Calculated properties

When Au6CdAg [Cmmm] is calculated with r2SCAN+D3(BJ)-ATM, the DOS within ~0.2 eV of EF is 0.266 states/eV per atom. We ran WC on ordered Ta0.5Nb0.5P [Pmm2] and found that its DOS within ~0.2 eV of EF is 0.113 states/eV per atom. We ran r2SCAN+SOC on BaRuAs [P4/nmm] and found that its DOS within ~0.2 eV of EF is 0.630 states/eV per atom. When TiInSeS [R3m] is calculated with hybrid DFT (HSE06), the DOS within ~0.2 eV of EF is 0.447 states/eV per atom and the mean magnitude of the group velocity on the Fermi surface is 4.891 10⁵ m/s. When ZnYSn2 [P4/mmm] (on the lattice of MgYSn2) is calculated with r2SCAN-L, the DOS within ~0.2 eV of EF is 0.453 states/eV per atom and the mean magnitude of the group velocity on the Fermi surface is 7.224 10⁵ m/s. We ran r2SCAN+D3(BJ) on D022 niobium trialuminide [I4/mmm] (ε_biax = -0.8% in the (110) plane) and found that its DOS within ~0.2 eV of EF is 0.142 states/eV per atom, its elastic strain energy is 2.350 meV atom⁻¹ and its average in-plane normal stress (+ tensile, − compressive) is -3.063 GPa. We ran WC on L12 trinickel aluminide (ε_biax = +1.6% in the (001) plane) and found that its DOS within ~0.2 eV of EF is 1.095 states/eV per atom, its mean magnitude of the group velocity on the Fermi surface is 2.141 10⁵ m/s, its spin polarisation of the electronic states near the Fermi level is -17.60 % and its largest local magnetic moment (spin contribution) is 0.144 μ_B. As measured, unstrained Ni3Al (cubic Cu3Au type (L1_2), Pm-3m) has an ordered moment of 0.075 μB (for Ni, magnetisation). When CsWBr6 [R-3m] (+1.5% biaxial strain in the (0001) plane) is calculated with DFT (LDA), the DOS within ~0.2 eV of EF is 1.048 states/eV per atom, the elastic strain energy is 2.625 meV atom⁻¹ and the average in-plane normal stress (+ tensile, − compressive) is 0.822 GPa. When MgScTiCSn [Pmmm] ([010] axis strained uniaxially by +1.5%) is calculated with DFT (LDA), the DOS within ~0.2 eV of EF is 0.585 states/eV per atom, the elastic strain energy is 2.093 meV atom⁻¹ and the axial stress under uniaxial loading (tensile positive) is 2.642 GPa. We ran r2SCAN+D3(BJ)-ATM on BaCdPt2In [F222] and found that its DOS within ~0.2 eV of EF is 0.446 states/eV per atom. We ran BEEF-vdW on ZrFe4Au [F-43m] (-1.5% biaxial strain in the (001) plane) and found that its DOS within ~0.2 eV of EF is 0.917 states/eV per atom, its spin polarisation of the electronic states near the Fermi level is -53.45 %, its largest local magnetic moment (spin contribution) is 2.259 μ_B, its elastic strain energy is 4.957 meV atom⁻¹ and its average in-plane normal stress (+ tensile, − compressive) is -3.572 GPa. When YNi2Al3 [P6/mmm] is calculated with LDA (VWN), the DOS within ~0.2 eV of EF is 0.523 states/eV per atom. When BaCuSn3 [I4mm] (+1% biaxial strain in the (100) plane) is calculated with r2SCAN+SOC, the DOS within ~0.2 eV of EF is 0.239 states/eV per atom. When Hf2CB [P4/nmm] is calculated with DFT-PBEsol, the DOS within ~0.2 eV of EF is 0.325 states/eV per atom. We ran DFT (LDA) on Co2Ni3Ag [P4/mmm] (ε_biax = -1.5% in the (001) plane) and found that its DOS within ~0.2 eV of EF is 1.008 states/eV per atom, its spin polarisation of the electronic states near the Fermi level is -71.44 % and its largest local magnetic moment (spin contribution) is 1.786 μ_B. We ran SCAN+rVV10 on CrRh2 [P6_3/mmc] (ε_biax = +2% in the (11-20) plane) and found that its DOS within ~0.2 eV of EF is 0.741 states/eV per atom, its elastic strain energy is 15.11 meV atom⁻¹ and its average in-plane normal stress (+ tensile, − compressive) is 10.13 GPa.